TiIr (Cmmm, #65), -1.5% biaxial strain in the (001) plane / MACE-MPA-0 (machine-learned potential) / atomic volume 14.7 Å^3/atom [measured: unstrained TiIr (P4/mmm): volume 14.74 Å³/atom (diffraction)]
Bi2SO6 (Ccce) / LDA / CBM effective mass 0.60 mₑ
K2YbCl4 (I4/mmm) / PET-OMat-S (machine-learned potential) / enthalpy of formation -2.01 eV per atom
Cd2ZnF6 (P-3m1) / mBEEF / enthalpy of formation -2.27 eV per atom
La₂Pd₃NiAl₂ (P3m1, #156) / PET-OMat-S (machine-learned potential) / bulk elastic modulus 82 GPa
NbNiPt (C2/c, #15), +4.5% biaxial strain in the (001) plane / HSEsol / atomic volume 14.8 Å^3/atom
epsilon-InSe (P-6m2), +1.12% shear strain between [1-100] and [0001] / LDA (remark: without LO-TO splitting) / maximum zone-center phonon frequency (no LO-TO splitting) 231 1/cm [measured: unstrained InSe (P-6m2): highest zone-centre phonon 226 cm⁻¹ (Raman scattering)]
NbTiGe₂ (P2/m, #10) / r2SCAN / calculated density 7.237 g cm⁻³ / average nearest-neighbour interatomic distance 2.615 Å / cell parameter a 3.011 Å / lattice parameter b 3.768 Å / c-axis length 5.977 Å / β (conventional cell) 104.5 degrees
Ge₃Si₇ (Imm2, #44), +1% uniaxial strain along [010] / PBEsol / elastic strain energy 0.956 meV/atom / uniaxial tensile stress (negative in compression) 1.467 GPa
GaAl₂N₂As (P2₁, #4) / PET-OMAD-S (machine-learned potential) / Debye temperature Θ_D from the average sound velocity 559.6 K
SnTaGe2 (Pmc21) / HSE12 / DOS near E_F (about ±0.2 eV) 0.270 states/eV per atom
Ag₂CuMg (Pmm2, #25) / HSE06 / atomic volume 16.6 Å^3/atom
La₂YScO₆ (R3, #146) / SevenNet-0 (machine-learned potential) / arithmetic mean of the Voigt and Reuss shear moduli 45.70 GPa / Young's modulus E in the Hill approximation 122.2 GPa / frequency of the highest optical mode at Γ in the computed cell 549.8 1/cm / polycrystalline Poisson's ratio ν (Hill average) 0.338 / polycrystalline P-wave velocity 5.858 km/s / S-wave velocity of the polycrystalline material 2.901 km/s
Ag5H3F2 (C2/m) / HSE06 (remark: doubtful: it includes the strain energy of another functional's geometry) / enthalpy of formation -0.27 eV per atom
wolframite-type MgWO₄ (P2/c, #13), -0.8% biaxial strain in the (001) plane / DD-r2SCANH / calculated lowest direct bandgap 5.927 eV [measured: unstrained MgWO4 (P2/c): band gap 4.95 eV (77 K, excitation threshold of thermally stimulated luminescence)]
VGa (Cmcm), -0.75% biaxial strain in the (001) plane / HSE06 / min. optical phonon freq. at Γ (imag. as negative) -80.58 1/cm
Zr₂Pt₂GaSb (I-42d, #122), +2.4% uniaxial strain along [110] / PET-OMAD-S (machine-learned potential) / elastic strain energy 6.326 meV/atom / uniaxial tensile stress (negative in compression) 4.182 GPa
GaAlPSb (R3m, #160) / M06-SX / calculated lowest direct bandgap 1.089 eV
Co₅Al₄Si (P4/mmm, #123) / HSE06 / net magnetization 0.25 μB per atom
GeSiO4 (P2221) / vdW-DF3-opt1 / calculated bandgap 4.51 eV
Li₂Sc₂STe₃ (C2, #5) / r2SCAN / atomic volume 30.8 Å^3/atom
NiAs-type AlP (P63/mmc), at 4 GPa / HSE12s / calculated bandgap 0.00 eV [measured: AlP (zincblende, F-43m) at ambient pressure: band gap 2.43 eV (300 K, indirect)]
Hf₄Al₂CF (P-3m1, #164) / WC / DOS near E_F (about ±0.2 eV) 0.483 states/eV per atom
Pd3WS3Se2 (Cm) / r2SCAN / enthalpy of formation -0.12 eV per atom